{"formula": "trigonal Si₄Ge₃Sn", "sg": "P3m1", "xc": "GFN1-xTB (tight binding)", "DOS near EF (about ±0.4 eV) [states/eV per atom]": 0.110}
{"formula": "hexagonal BN", "sg": "P6̄m2", "case": "nanosheet, 3 layers thick", "xc": "LDA (VWN)", "calculated band gap [eV]": 4.24, "experiment": "BN (P-6m2): optical gap = 5.83 eV (film, 1 layer, UV-vis absorption)"}
{"formula": "SnS2", "sg": "Fd-3m", "case": "(001) surface, 7.9 Å film", "xc": "PW91", "remark": "doubtful: it includes the strain energy of another functional's geometry", "surface energy γ [J m⁻²]": 0.29}
{"formula": "monoclinic intermetallic Nb₃CoNi₇", "sg": "Cm", "xc": "LDA", "remark": "doubtful: it includes the strain energy of another functional's geometry", "formation energy from the elements [eV/atom]": -0.27}
{"formula": "triclinic intermetallic W₆Re", "sg": "P1̄", "case": "Re-site Mo (Mo_Re), site fraction 1/4", "xc": "r2SCAN", "DOS near EF (about ±0.4 eV) [states/eV per atom]": 0.537}
{"formula": "cubic SnBaO₃", "case": "neutral O interstitial (Oᵢ), relative to the pure elements, supercell of 40 atoms", "xc": "PBE+D3(BJ)", "remark": "doubtful: it includes the strain energy of another functional's geometry", "defect formation enthalpy ΔHf [eV]": 1.55}
{"formula": "rutile-type ZrO₂ (001)", "case": "d_slab = 8.1 Å", "xc": "PBE", "calculated minimum direct band gap [eV]": 3.015, "experiment": "bulk ZrO2 (monoclinic, P21/c): smallest direct gap = 5.3 eV (electron energy loss spectroscopy)"}
{"formula": "body-centered tetragonal C (101)", "case": "H-capped slab of thickness 10.8 Å", "xc": "PBE", "calculated minimum direct band gap [eV]": 2.966, "experiment": "bulk C (diamond, Fd-3m): smallest direct gap = 7.02 eV (single crystal, 295 K, reflectance)"}
{"formula": "monoclinic calcium vanadium nitride Ca₂VN₃ (001)", "sg": "C2/c", "case": "d_slab = 17.2 Å", "xc": "PBEsol", "calculated minimum direct band gap [eV]": 1.586}
{"formula": "tetragonal TiSi₃C₄", "sg": "P4̄m2", "xc": "HSEsol", "calculated largest energy gap near the Fermi level [eV]": 1.865, "calculated E_gap (HOMO-LUMO) [eV]": 1.865}
{"formula": "trigonal zirconium tantalum aluminum carbide Zr₃Ta₃Al₂C₄", "sg": "P3̄m1", "case": "neutral Al vacancy defect (Vac_Al), relative to the pure elements, supercell of 36 atoms", "xc": "r2SCAN", "defect formation enthalpy ΔHf [eV]": 3.53}
{"formula": "trigonal magnesium zinc oxide MgZnO₂ (112̄0)", "sg": "P3m1", "case": "d_slab = 9.8 Å", "xc": "r2SCAN", "ionisation energy [eV]": 5.95}
{"formula": "InS", "sg": "P63/mmc", "case": "sheet, 1 layer", "xc": "PBE+D3", "ionisation energy [eV]": 6.25}
{"formula": "rhombohedral In₂CS", "sg": "R3m", "case": "neutral S vacancy defect (Vac_S), relative to the pure elements, supercell of 28 atoms", "xc": "SevenNet-0+D3(BJ) (machine-learned potential)", "defect formation enthalpy ΔHf [eV]": 2.29}
{"formula": "monoclinic aluminum tantalum oxide AlTaO₄ (001)", "sg": "P2/c", "case": "d_slab = 9.8 Å", "xc": "PBEsol", "EA [eV]": 3.85}
{"formula": "orthorhombic scandium indium aluminum nitride ScInAl₂N₄", "sg": "Imma", "xc": "PET-MAD-S 1.6 (machine-learned potential)", "formation energy from the elements [eV/atom]": -1.18}
{"formula": "β-Pd₃Mg (111)", "case": "d_slab = 6.8 Å", "xc": "LDA", "DOS near EF (about ±0.2 eV) [states/eV per atom]": 1.132}
{"formula": "NiAl", "sg": "R-3m", "xc": "EAM (force field)", "atomic volume [A^3/atom]": 11.4, "experiment": "NiAl (Pm-3m): volume = 11.96 Å³/atom (diffraction)"}
{"formula": "rhombohedral lanthanum aluminum hydride LaAlH₆", "sg": "R3̄m", "xc": "PBE", "remark": "doubtful: it includes the strain energy of another functional's geometry", "formation energy from the elements [eV/atom]": -0.40}
{"formula": "monoclinic Zn₃MgGe₄O₁₂", "sg": "C2", "xc": "SevenNet-l3i5 (machine-learned potential)", "S-wave velocity of the polycrystalline material [km/s]": 2.690, "Debye characteristic temperature from elastic data [K]": 385.8}
{"formula": "Mg₂Br₃Cl", "case": "nanosheet", "xc": "WC", "remark": "doubtful: it includes the strain energy of another functional's geometry", "alloy formation energy referenced to the corresponding MgCl₂ and MgBr₂ sheets [meV/atom]": 11.88}
{"formula": "Ti2Ru3Al3", "sg": "P-4m2", "case": "Pt substituting for Ru (next to 4 Al, 4 Ru and 4 Ti), 1 in 12", "xc": "PBEsol", "DOS near EF (about ±0.4 eV) [states/eV per atom]": 0.634}
{"formula": "orthorhombic zirconium silicide ZrSi₂ (001)", "sg": "Fddd", "case": "d_slab = 11.2 Å", "xc": "r2SCAN", "remark": "doubtful: it includes the strain energy of another functional's geometry", "surface energy γ [J m⁻²]": 1.71}
{"formula": "monoclinic hafnium titanium silicide HfTiSi₂", "sg": "Cm", "xc": "PBEsol", "DOS near EF (about ±0.4 eV) [states/eV per atom]": 0.348}